* Na2Ga2GeS6 in Fdd2, #43: HSE calculated minimum direct band gap 3.85 eV, calculated band gap including spin-orbit coupling 3.85 eV [observed: band gap 3.1 eV]
* wolframite-type ScNbO4: HSE calculated minimum direct band gap 5.17 eV, calculated band gap including spin-orbit coupling 5.13 eV [observed: optical gap 4.8 eV (from a fit with excitons, not a Tauc plot, at room temperature, by diffuse reflectance, on a powder)]
* RbHf2Br9 in P2/c, #13: r²SCAN+rVV10 calculated minimum direct band gap 3.48 eV
* CuAlTe2 in I-42d: HSE calculated minimum direct band gap 2.26 eV, calculated band gap including spin-orbit coupling 2.04 eV [observed: band gap 2.06 eV (approximate)]
* Mg(SH)I in P63mc, #186: HSE calculated minimum direct band gap 4.40 eV
* RbAuSnSe3 in P4cc, #103: HSE calculated minimum direct band gap 2.34 eV
* akdalaite (Al5O7(OH)): HSE calculated minimum direct band gap 6.99 eV, volumetric mass density 3.72 g/cc, formation energy ΔE_cp relative to the most competing phases 8 meV per atom [observed: density 3720 kg/m³ (tohdite, 298 K)]
* Sr2Mg(PO4)2 in P21/c: HSE calculated minimum direct band gap 6.74 eV
* pyrite-type RuTe2: HSE calculated minimum direct band gap 0.99 eV
* BaGa12O19 in P63mc, #186: HSE calculated minimum direct band gap 4.11 eV, calculated band gap including spin-orbit coupling 4.08 eV
* BaAs2O6 in C2/c: HSE calculated minimum direct band gap 4.97 eV, calculated band gap including spin-orbit coupling 4.97 eV
* β-ZnP2 in P21/c: HSE calculated minimum direct band gap 1.44 eV [observed: band gap 1.6 eV (beta, monoclinic, exciton optical spectroscopy)]
* AgZnPO4 in P21/c, #14: HSE calculated minimum direct band gap 3.67 eV
* As2Te3 in P21/m, #11: HSE06+D3 calculated minimum direct band gap 0.33 eV, volumetric mass density 6.79 g/cc, formation energy ΔE_cp relative to the most competing phases 12 meV per atom [observed: As2Te3 (monoclinic, C2/m): band gap 1.0 eV (0 K), density 6.25 g/cm³]
* Ba3La4O9 in R3, #146: HSE calculated minimum direct band gap 4.37 eV
* ilmenite-type MnSnO3: r²SCANh calculated minimum direct band gap 2.21 eV, calculated band gap including spin-orbit coupling 2.14 eV, volumetric mass density 6.16 g/cc, formation energy ΔE_cp relative to the most competing phases 5 meV per atom